Crystal & Space group & Case & Functional & Volume [Å³/atom] & experiment \\
\hline
PtZn₃O₅ & P-1 & - & r2SCAN & 12.6 & - \\
Ti₂ZrCu₄O₈ & P2/m & - & r2SCAN & 12.6 & - \\
ordered In₀.₅Al₀.₅Se & I4/mcm & - & r²SCAN+rVV10 & 25.1 & - \\
RuAu₂Se₃ & Pm & - & r²SCAN+rVV10 & 19.8 & - \\
VTaTi₂N₆ & P4mm & no spin & r2SCAN & 14.2 & - \\
NbInF₈ & P2₁ & - & r²SCAN+rVV10 & 16.3 & - \\
Fe₃TaC & P4/mmm & - & r2SCAN & 12.0 & - \\
Zr2VSi & Pbcm & - & r2SCAN & 18.1 & - \\
RuNiW & P-6m2 & - & r2SCAN & 13.2 & - \\
AlHfBa & P4/nmm & - & r2SCAN & 31.8 & - \\
GeTeSe₄ & P1 & - & r²SCAN+rVV10 & 29.1 & - \\
ScPmSiO₅ & P-1 & - & r²SCAN+rVV10 & 12.2 & - \\
C40 VSi₂ & P6₂22 & - & r2SCAN & 12.5 & volume = 12.82 Å³/atom (diffraction) \\
TiW6O2N10 & C2/m & - & HSE06 & 10.1 & - \\
α-V₂Cu₂O₇ & - & - & r²SCAN+U & 12.8 & volume = 12.67 Å³/atom (diffraction) \\
Mn₂CuNaSe₃ & Cmcm & - & r2SCAN & 22.2 & - \\
CdAuCuO & P4mm & - & r2SCAN & 13.9 & - \\
Ag2Bi4Te7 & P21/m & no spin & r²SCAN+rVV10 & 31.3 & - \\
RuSi₃ & Cmce & - & r2SCAN & 15.1 & - \\
NiSb₃O₆ & P4₂ & - & r²SCAN+U+rVV10 & 15.5 & - \\
NiNb₃Si₂ & I4/mmm & - & r2SCAN & 15.1 & - \\
WAlLa₂N₅ & P1 & - & r2SCAN & 15.4 & - \\
MoV₂O₈ & P2₁/m & - & r²SCAN+rVV10 & 13.3 & MoV2O8 (Cmm2): volume = 13.18 Å³/atom (diffraction) \\
W₂V₆Nb & P-3m1 & - & r2SCAN & 14.5 & - \\
Sn₂Al₂O₅ & P2₁ & - & r²SCAN+rVV10 & 12.8 & - \\
MoAl₂O₆ & P1 & - & r2SCAN & 14.3 & - \\
MnMo & Pm-3m & - & r2SCAN & 14.2 & - \\
wurtzite LiBr & - & - & r2SCAN & 25.0 & LiBr (Fm-3m): volume = 20.81 Å³/atom (diffraction) \\
NbGaCoO₆ & P2/c & - & r²SCAN+U & 10.6 & - \\
RuRh₂Te₆ & C2/m & - & r²SCAN+rVV10 & 23.6 & - \\
ZrNiCu2 & I4/mmm & - & r2SCAN & 13.8 & - \\
L10 PtNi & P4/mmm & - & r2SCAN & 13.2 & - \\